HgClI [No. 115] by GW (G₀W₀@PBE) -> calculated E_g 1.48 eV
ferroelectric LiNbO3 [R3c], -1% uniaxial strain along [11-20] by PBEsol -> average lateral strain 0.236 %
fcc Ca [Fm-3m], -1% uniaxial strain along [001] by RPBE -> DOS near E_F (about ±0.2 eV) 1.317 states/eV per atom, energy relative to the unstrained structure 0.106 meV/atom, stress along the uniaxial loading direction (positive for tension) -0.078 GPa
EuAg3Au2 [No. 65] by LDA (VWN) -> total magnetic moment per atom 1.17 Bohr magnetons per atom
ScLuO3 [No. 164] by PBE -> electron band mass 1.18 m_e
alpha-tin by PET-MAD-S 1.6 (machine-learned potential) -> arithmetic mean of the Voigt and Reuss shear moduli 19.09 GPa, modulus of elasticity (Hill average) 49.07 GPa, elastic stiffness c11 54.60 GPa, elastic stiffness c12 29.80 GPa, elastic stiffness c44 25.50 GPa, Poisson's ratio (Voigt–Reuss–Hill average) 0.285; vs measured: C11 69 GPa (cubic, single crystal), C12 29 GPa (diamond), C44 36.2 GPa (inelastic neutron scattering); Sn (I41/amd): Young's modulus 44.3 GPa (tensile), Poisson's ratio 0.36; Sn (tetragonal, I41/amd): shear modulus 20.38 GPa (polycrystal)
ScSbSe2Te [R3m] by PBE+D3(BJ) (remark: without LO-TO splitting) -> highest Γ-point phonon frequency 255 1/cm
Zn2Hg2Se3Te [No. 6], P = 2 GPa by r²SCAN (remark: doubtful: the gap is so narrow that the bands may be crossed or inverted) -> calculated lowest direct band-gap energy E_dir 0.049 eV
Li2TlSe2 [No. 139] by r²SCAN -> DOS near E_F (about ±0.2 eV) 0.505 states/eV per atom
ordered In0.25Al0.75N [No. 156], P = 4 GPa by PBEsol -> lowest Γ-point phonon frequency excluding acoustic modes (imaginary reported as negative) 91.78 1/cm, mean clamped-ion dielectric constant 5.312
stannite-type CFTSe, -1.5% uniaxial strain parallel to [110] by MACE-MPA-0 (machine-learned potential) -> cell volume per atom 23.5 A^3/atom
BaSrYTaO6 [No. 216] by PBE -> heat of formation -3.16 eV atom⁻¹